Computed values

triclinic NaMg$_2$(SO$_3$)$_2$(OH)·H$_2$O [P$\bar{1}$, #2] was studied in HSE06, where its theoretical least direct gap equals 6.55 eV and its theoretical band gap with spin-orbit coupling equals 6.48 eV.
Within r2SCAN+rVV10, orthorhombic Ba$_3$SiAs$_4$ [Pnma, #62] is found to have a theoretical least direct gap of 1.42 eV.
Ba2LaGaTe5 [P-1] was studied in HSE06, where its theoretical least direct gap equals 2.08 eV, its theoretical band gap with spin-orbit coupling equals 1.43 eV and its theoretical least direct gap with spin-orbit coupling equals 1.93 eV.
triclinic KRuCl$_4$ [P$\bar{1}$, #2] was studied in HSE06, where its theoretical least direct gap equals 1.88 eV.
Within HSE06, monoclinic ordered Mg$_{0.5}$Zn$_{0.5}$Se [Cm, #8] is found to have a theoretical least direct gap of 3.00 eV, a theoretical band gap with spin-orbit coupling of 2.86 eV and a theoretical least direct gap with spin-orbit coupling of 2.86 eV.
TlCu2MnCl8 [P-1] was studied in r2SCAN+U+rVV10, where its theoretical least direct gap equals 0.47 eV and its theoretical band gap with spin-orbit coupling equals 0.39 eV.
orthorhombic Ba$_2$MoO$_5$ [Pna2$_1$, #33] was studied in GW (G0W0@r2SCAN), where its theoretical least direct gap equals 4.61 eV, its quasiparticle weight at valence top equals 0.74, its quasiparticle weight at conduction bottom equals 0.79, its theoretical band gap with spin-orbit coupling equals 4.61 eV and its theoretical least direct gap with spin-orbit coupling equals 4.61 eV.
monoclinic AuSbOSe [P2$_1$, #4] was studied in HSE06, where its theoretical least direct gap equals 2.43 eV, its theoretical band gap with spin-orbit coupling equals 2.28 eV and its theoretical least direct gap with spin-orbit coupling equals 2.34 eV.
tetragonal Ca$_8$AuSb$_5$ [I$\bar{4}$, #82] was studied in HSE06, where its theoretical least direct gap equals 1.35 eV, its theoretical band gap with spin-orbit coupling equals 0.75 eV and its theoretical least direct gap with spin-orbit coupling equals 1.04 eV.
orthorhombic Pr$_4$N$_2$Te$_3$ [Pnma, #62] was studied in r2SCAN+rVV10 (remark: 4f levels left out), where its theoretical least direct gap equals 1.16 eV, its theoretical band gap with spin-orbit coupling equals 0.94 eV and its theoretical least direct gap with spin-orbit coupling equals 1.13 eV.
Within HSE06, Ta2NbMoTe8 [Imm2] is found to have a theoretical least direct gap of 0.32 eV.
Within GW (G0W0@r2SCAN), triclinic ordered Hf$_{0.75}$Zr$_{0.25}$O$_2$ [P1, #1] is found to have a theoretical least direct gap of 6.48 eV, a quasiparticle weight at valence top of 0.77, a quasiparticle weight at conduction bottom of 0.82, a theoretical band gap with spin-orbit coupling of 6.17 eV and a theoretical least direct gap with spin-orbit coupling of 6.46 eV.
RbK2Tl3Br6 [C2/m] was studied in r2SCAN+rVV10, where its theoretical least direct gap equals 3.59 eV and its theoretical band gap with spin-orbit coupling equals 3.37 eV.
Within r2SCAN+rVV10, NbI4 [Cmc21] is found to have a theoretical least direct gap of 0.58 eV and a theoretical band gap with spin-orbit coupling of 0.34 eV.
orthorhombic NaAcTi$_2$O$_6$ [Imm2, #44] was studied in HSE06, where its theoretical least direct gap equals 3.48 eV, its theoretical band gap with spin-orbit coupling equals 3.47 eV and its theoretical least direct gap with spin-orbit coupling equals 3.47 eV.
Within HSE06, triclinic C$_{16}$H$_{14}$Cl$_2$Mo$_2$N$_6$O$_5$ [P$\bar{1}$, #2] is found to have a theoretical least direct gap of 3.00 eV and a theoretical band gap with spin-orbit coupling of 2.96 eV.
Within HSE06, RbPtTeO6 [P312] is found to have a theoretical least direct gap of 1.17 eV.
Within r2SCAN, monoclinic Ca$_2$HoTaO$_6$ [P2$_1$/c, #14] (remark: 4f levels left out) is found to have a theoretical least direct gap of 4.66 eV, a theoretical band gap with spin-orbit coupling of 4.53 eV and a theoretical least direct gap with spin-orbit coupling of 4.55 eV.
Within HSE06, cubic Sr$_2$LuUO$_6$ [Fm$\bar{3}$m, #225] is found to have a theoretical least direct gap of 3.75 eV.
Within HSE06, NaPdCl4 [P21/c] is found to have a theoretical least direct gap of 2.01 eV.
monoclinic FeNbO$_4$ [P2/c, #13] was studied in GW (G0W0@r2SCAN), where its theoretical least direct gap equals 2.99 eV, its theoretical band gap with spin-orbit coupling equals 2.97 eV, its quasiparticle weight at valence top equals 0.70 and its quasiparticle weight at conduction bottom equals 0.65. Experimentally, it has an optical gap of 2.04 eV (monoclinic, powder, diffuse reflectance).
monoclinic LiLa(CN$_2$)$_2$ [P2$_1$/m, #11] was studied in HSE06, where its theoretical least direct gap equals 4.37 eV and its theoretical band gap with spin-orbit coupling equals 4.27 eV.
orthorhombic CsCuUTe$_3$ [Cmcm, #63] was studied in HSE06, where its theoretical least direct gap equals 1.77 eV.
Within HSE06, orthorhombic Cs$_3$TiF$_6$ [Immm, #71] is found to have a theoretical least direct gap of 3.19 eV.
Cr2S3 [R-3m] was studied in HSE06, where its theoretical least direct gap equals 2.38 eV. Experiment gives Cr2S3 (R-3) a band gap of 0.98 eV (powder, UV-Vis absorption).
Within r2SCAN+U, triclinic CsPu$_2$O$_6$ [P$\bar{1}$, #2] is found to have a theoretical least direct gap of 1.28 eV and a theoretical band gap with spin-orbit coupling of 1.11 eV.
Within HSE06, trigonal RaCo$_2$F$_6$ [P$\bar{3}$1m, #162] is found to have a theoretical least direct gap of 4.99 eV and a theoretical band gap with spin-orbit coupling of 4.84 eV.
Within HSE06, CsHgCrBr6 [P312] is found to have a theoretical least direct gap of 3.07 eV and a theoretical band gap with spin-orbit coupling of 2.93 eV.
Within HSE06, SrGa2Sb2O7 [R32] is found to have a theoretical least direct gap of 4.59 eV, a theoretical band gap with spin-orbit coupling of 4.32 eV and a theoretical least direct gap with spin-orbit coupling of 4.58 eV.
monoclinic C$_3$H$_{11}$IN$_2$ [P2$_1$/c, #14] was studied in HSE06, where its theoretical least direct gap equals 5.66 eV, its theoretical band gap with spin-orbit coupling equals 5.41 eV and its theoretical least direct gap with spin-orbit coupling equals 5.42 eV.
MgIn2VF6 [Fm-3m] was studied in HSE06, where its theoretical least direct gap equals 2.61 eV.
Mg3UN4 [I4/mmm] was studied in HSE06, where its theoretical least direct gap equals 2.88 eV, its theoretical band gap with spin-orbit coupling equals 2.22 eV and its theoretical least direct gap with spin-orbit coupling equals 2.75 eV.